DFT results

compound	symmetry	system	theory	remark	result	expt.
Ge₂InSbTe₅	R3m	-	rev-vdW-DF2	-	volume 30 Å³ per atom	-
tin cadmium selenide (SnCdSe₂)	P4mm	-	rev-vdW-DF2	-	formation energy -0.2 eV per atom	-
ZrWSiN	R3m	-	PET-MAD-S 1.6 (machine-learned potential)	doubtful: it relaxed to a cell whose proportions differ from the given one's by over 8%	volume 14 Å³ per atom	-
magnesium cadmium zinc oxide (Mg₂CdZn₃O₆)	Pmmm	biaxially strained by -0.8% in the (001) plane	r2SCAN	-	volume 10 Å³ per atom	-
lanthanum iron aluminum oxide (La₂FeAlO₆)	P4/mmm	-	r2SCAN+rVV10	doubtful: it includes the strain energy of another functional's geometry	formation energy -3.2 eV per atom	-
HfSSe	P3m1	-	rVV10	-	lattice constant a 3.730 Å; lattice constant c 6.031 Å; density 6.616 g/cm³; mean distance to the nearest neighbour 2.614 Å	-
niobium tungsten telluride (NbWTe₄)	-	freestanding sheet, isotropic in-plane strain of +3%	PET-OMAD-S (machine-learned potential)	-	lowest optical phonon at the zone centre (negative if imaginary) 66.32 cm⁻¹	-
barium lanthanum niobium oxide (Ba₂LaNbO₆)	C2/m	biaxially strained by -3.6% in the (001) plane	PET-OMAD-S (machine-learned potential)	-	energy relative to the unstrained cell 18.18 meV/atom; mean in-plane stress, positive in tension -5.408 GPa	-
alpha-quartz SiO2	P3221	-	non-SCC DFTB (tight binding)	without LO-TO splitting	highest zone-center phonon 1178 cm⁻¹	highest zone-centre phonon = 1157 cm⁻¹ (1.5 K, infrared reflectivity fit)
titanium oxide (TiO₂)	P6₂22	biaxially strained by -1.5% in the (112̄0) plane	PBEsol	-	strain normal to the (11-20) plane 1.968 %	-
cesium vanadium oxide (Cs₆V₂O₇)	P2₁/c	-	r2SCAN	-	magnetic moment 0.0 μB per atom	-
Ge3Si3N8	R3	-	HSE06@PBE	-	theoretical smallest direct gap 4.705 eV	-